Crystal & Symmetry & System & Method & Remark & Result & observed \\
\hline
ZnMg$_{3}$O$_{4}$ & Pmmm, #47 & -1% strain applied along the [010] axis & PET-OMAD-S+D3(BJ) (machine-learned potential) & - & strain energy 0.765 meV/atom; tension-positive uniaxial stress -2.699 GPa & - \\
Au$_{2}$SrGeS$_{2}$Se$_{2}$ & C2, #5 & - & r²SCAN & doubtful: it relaxed to a cell whose proportions differ from the given one's by over 8% & formation energy -0.79 eV per atom & - \\
K$_{6}$Fr$_{2}$Te$_{3}$Se & Fmm2, #42 & - & SCAN & - & directional harmonic mean hole mass ⟨1/m$_{h}$*⟩⁻¹ 1.803 m_e & - \\
AuPtAg$_{2}$Ba & I4mm, #107 & keeping the BaMg$_{2}$PtAu lattice & HSE & - & near-Fermi-level density of states (DOS, window half-width ≈ 0.2 eV) 0.288 states/eV per atom & - \\
GaSc$_{4}$N$_{5}$ & R$\bar{3}$m, #166 & - & PET-MAD-S 1.6 (machine-learned potential) & - & elastic stiffness coefficient c$_{44}$ 121.4 GPa; Voigt-Reuss-Hill Poisson ratio ν$_{VRH}$ 0.234; v$_{L}$ (polycrystal) 8.997 km/s; polycrystalline shear wave velocity 5.302 km/s; elastic-constant Debye temperature T$_{D}$ 789.7 K & - \\
aluminum phosphide & P4$_{2}$/mnm, #136 & -3% equibiaxial strain in (100) & DFT-LDA & - & frequency of the lowest Γ-point optical mode (negative values denote imaginary frequencies) 57.61 1/cm; mean clamped-ion dielectric constant 8.388; n$_{avg}$ (long-wavelength limit, mean over directions) 2.896 & unstrained AlP (zinc-blende, F-43m): electronic permittivity 7.5, refractive index 2.99 (at 500 nm) \\
SnLi$_{2}$Cs$_{2}$O$_{4}$ & C2/m, #12 & keeping the Rb$_{2}$Li$_{2}$SnO$_{4}$ lattice & DD-r²SCANH & - & calculated minimum direct energy gap 6.192 eV & - \\
CaCs$_{2}$TeS & Ima2, #46 & - & GGA-PBEsol & - & directional harmonic mean hole mass ⟨1/m$_{h}$*⟩⁻¹ 1.014 m_e; highest zone-center phonon frequency of the computed cell 290.3 1/cm & - \\
WMoGa$_{2}$O$_{8}$F$_{2}$ & P$\bar{4}$m2, #115 & under uniaxial strain of +1.6% in the [100] direction, other dimensions fixed & PET-OMat-S+D3(BJ) (machine-learned potential) & - & strain energy 2.131 meV/atom; tension-positive uniaxial stress 3.155 GPa & - \\
TaZr3Ga2 & Fmm2 & - & GGA-PBEsol & doubtful: the average over energy may be far from the value at the Fermi level itself, and can even change the other way & near-Fermi-level density of states (DOS, window half-width ≈ 0.2 eV) 0.720 states/eV per atom & - \\
AgZrNb & I4mm, #107 & keeping the HfZrAg lattice & optB88-vdW & - & near-Fermi-level density of states (DOS, window half-width ≈ 0.2 eV) 1.475 states/eV per atom; average band velocity magnitude at E$_{F}$ 2.466 10⁵ m/s & - \\
In2Ga3Sb3As2 & R3m & - & GGA-PBEsol & - & bulk modulus B$_{0}$ 52 GPa & - \\
CdYSn2 & P4/mmm & - & HSE & - & elastic-constant Debye temperature T$_{D}$ 198.1 K & - \\
Mo$_{2}$W$_{3}$Nb$_{4}$ & P$\bar{3}$m1, #164 & - & HSE & - & near-Fermi-level density of states (DOS, window half-width ≈ 0.2 eV) 0.458 states/eV per atom & - \\
Ta3SnPb2Se6 & P-62m & - & HSE & - & volume per atom 24.1 Å^3/atom & - \\
scheelite-type barium tungstate & I4$_{1}$/a, #88 & -3% (001) biaxial strain, out-of-plane dimension fixed & evGW0@r²SCAN & - & calculated energy gap 7.49 eV & - \\
Ga$_{5}$N$_{4}$P & Imm2, #44 & - & GGA-PBEsol & - & formation energy -0.42 eV per atom & - \\
Ga2O3 & Pbcn & +2% uniaxial strain along [001], other dimensions held & r²SCAN & - & calculated energy gap 3.03 eV & unstrained Ga2O3 (C2/m): band gap 4.9 eV (direct) \\
GeSi3 & Pmmn & +3% biaxial strain in the (001) plane, other dimensions held & TASK & - & calculated energy gap 0.80 eV & - \\
Cu$_{2}$AuSiS$_{4}$ & I$\bar{4}$2m, #121 & - & DFT-LDA & - & volume per atom 17.7 Å^3/atom & - \\
BaYB2O6 & R-3 & - & SevenNet-0 (machine-learned potential) & - & elastic stiffness coefficient c$_{44}$ 20.19 GPa; Voigt-Reuss-Hill Poisson ratio ν$_{VRH}$ 0.344; v$_{L}$ (polycrystal) 4.948 km/s; polycrystalline shear wave velocity 2.416 km/s; elastic-constant Debye temperature T$_{D}$ 328.8 K & - \\
CH4 & C2/c & - & HSE06+D3 & - & a-axis lattice constant 7.244 Å; cell parameter along the b axis 3.851 Å; lattice parameter c 7.122 Å; volumetric mass density 0.591 g/cc; average nearest-neighbor distance 1.088 Å; conventional unit cell angle β 114.9 degrees & - \\
CdCaC$_{4}$N$_{4}$S$_{4}$ & C2, #5 & - & GGA-PBEsol & doubtful & average electron effective mass 1.70 m_e & - \\
L12 Rh$_{3}$V & - & - & r²SCAN & - & formation energy -0.42 eV per atom & - \\
Pt$_{2}$MoSe$_{4}$Te$_{2}$ & C2/m, #12 & - & rVV10 & - & bulk modulus B$_{0}$ 48 GPa & - \\
In5GaAsPSb4 & Cm & -0.5% uniaxial strain along [100] & PET-MAD-S 1.6 (machine-learned potential) & - & volume per atom 31.0 Å^3/atom & - \\
Cd$_{4}$Sn$_{2}$SeTe$_{5}$ & P3m1, #156 & - & PET-MAD-S 1.6 (machine-learned potential) & - & formation energy -0.40 eV per atom & - \\
Sb2Se3 & R-3c & - & HSE & - & calculated minimum direct energy gap 1.250 eV & Sb2Se3 (Pnma): smallest direct gap 1.22 eV \\
BaNa$_{4}$P$_{2}$ & R$\bar{3}$m, #166 & - & PET-MAD-S 1.6 (machine-learned potential) & - & bulk modulus B$_{0}$ 31 GPa & - \\
SrCaZrPbO6 & R3 & +0.8% uniaxial strain along [1-100] & r²SCAN & - & mean lateral strain ε$_{lat}$ -0.269 % & - \\
MgIn2GeN4 & Pm & - & r²SCAN & - & directional harmonic mean hole mass ⟨1/m$_{h}$*⟩⁻¹ 0.346 m_e & - \\
A15 Nb3Pt & Pm-3n & - & GGA-PBEsol & - & volume per atom 16.9 Å^3/atom & volume 17.16 Å³/atom (diffraction) \\